Compound; Symmetry; Case; Method; net magnetization [μ_B/atom]; measured
SrMgNi4O8; I-4m2; spins ferromagnetic; AM05; 0.3; -
FeCo; C2/m; cell parameters taken from RuCo; DFT-PBE; 2.2; unstrained Fe0.5Co0.5 (Pm-3m): saturation moment per atom = 2.42 μB (magnetization)
TiNbCo₄Al₂; P4/mmm; -; AM05; 0.4; -
Mn2Pd3Ni3; P-4m2; -; DFT-PBEsol; 1.2; -